DFT results

Formula; Symmetry; System; measured; Functional; Result
zinc-blende SiGe; F-43m; (110) surface, 4.0 Å film, hydrogen-capped; -; RPBE; electron affinity χ 2.81 eV
trirutile MgTa2O6; -; -; band gap 4.28 eV (absorption edge in optical transmission); HSE06@PBE; calculated band gap 4.77 eV